Computed values

- TiN (titanium(III) nitride) (Immm, no. 71), neutral oxygen interstitial, +1% biaxial (110) strain, 32-atom supercell, N-rich conditions: LDA (remark: doubtful: it includes the strain energy of another functional's geometry) E_form 1.40 eV
- Ta (Im-3m), Sc substituting for Ta, 1 in 32: PET-OMAD-S (machine-learned potential) energy of substitution 0.70 eV
- HfMoO5 (Cm): r2SCAN shortest interatomic distance d_min 1.715 Å
- (111)-oriented L12 Fe3Ge surface, 6.2-Å-thick slab: revPBE magnetic moment 1.68 Bohr magnetons per atom
- Ti2GaSi (Pmc21): PBE formation energy from the elements -0.58 eV atom⁻¹
- InAlP2 (P-4m2), (100) surface, 18.0 Å film: optB86b-vdW IP 5.43 eV
- Ba2HfZrO6 (P4/mmm, no. 123), fluorine substituting for oxygen (next to 1 Hf and 1 Zr), x_F = 8.33%: r2SCAN (remark: doubtful) total spin moment ms of the cell 0.281 Bohr magnetons, highest spin magnetic moment among all atomic sites 0.036 Bohr magnetons
- (001)-oriented baddeleyite-type TaNO surface, 7.7-Å-thick slab: PBE E_vac − E_CBM 4.92 eV
- Pb2CGe (R3m, no. 160): LDA DOS within ~0.4 eV of EF 0.296 states/eV per atom
- W2Ta (P-3m1, no. 164), niobium substituting for tantalum, site fraction 1/9: vdW-DF-cx DOS within ~0.4 eV of EF 0.467 states/eV per atom
- AlAg3 (Pm-3m, no. 221): PBE average volume per atom 17.1 Å³ per atom
- MgSiAs2O8 (Amm2, no. 38), neutral hydrogen interstitial, 24-atom simulation cell: r2SCAN total spin moment ms of the cell 1 Bohr magnetons, highest spin magnetic moment among all atomic sites 0.225 Bohr magnetons
- (010)-oriented HfNbN2 surface (C2/m, no. 12), 7.7-Å-thick slab: r2SCAN calculated energy band gap 0.00 eV
- B2 caesium bromide, selenium substituting for bromine, site fraction 1/16: LDA total spin moment ms of the cell 1 Bohr magnetons, highest spin magnetic moment among all atomic sites 0.838 Bohr magnetons
- Ti2TaWN4 (P3m1), C substituting for N (next to 3 Ti and 3 W), 1 in 16: PBEsol energy of substitution 1.32 eV
- rutile germanium(IV) oxide: PBE calculated largest energy gap near the Fermi level 1.243 eV, calculated HOMO-LUMO gap 1.243 eV [experiment: band gap 4.68 eV (rutile, 10 K, optical absorption)]
- Cd5ZnSe3Te3 (Cm, no. 8): SevenNet-l3i5 (machine-learned potential) bulk modulus 39 GPa
- open-framework elemental silicon (Si24), (001) surface, 12.7 Å film with H-terminated surfaces: PBE (remark: doubtful: it includes the strain energy of another functional's geometry) E_surf with the bulk solid and H2 molecules as reference states 0.071 J m⁻²
- (100)-oriented CoPtSi2 surface (Pmn2_1, no. 31), 8.6-Å-thick slab: PBEsol average nearest-neighbor distance 2.271 Å, film thickness (nucleus to nucleus) 6.690 Å, shortest interatomic distance d_min 2.199 Å
- (11-20)-oriented ZrV2CN2 surface (P3m1, no. 156), 4.5-Å-thick slab: PBEsol work function φ 3.69 eV
- Al2PAs (R3m, no. 160), neutral aluminum monovacancy (next to 1 As and 3 P), 28-atom supercell, elemental reference states: PBE+D3(BJ) (remark: doubtful: it includes the strain energy of another functional's geometry) E_form 5.06 eV
- Cu2Sb, (100) film, about 8 Å thick, with Mn for the outermost Cu: PBE magnetic moment 1.29 Bohr magnetons per atom
- Al3InN4 (P-43m): optB88-vdW bulk modulus 167 GPa
- In2Ga3Sb5 (P1, no. 1), neutral indium monovacancy (site 1 of 2), 30-atom supercell, elemental reference states: r2SCAN (remark: doubtful) E_form 2.19 eV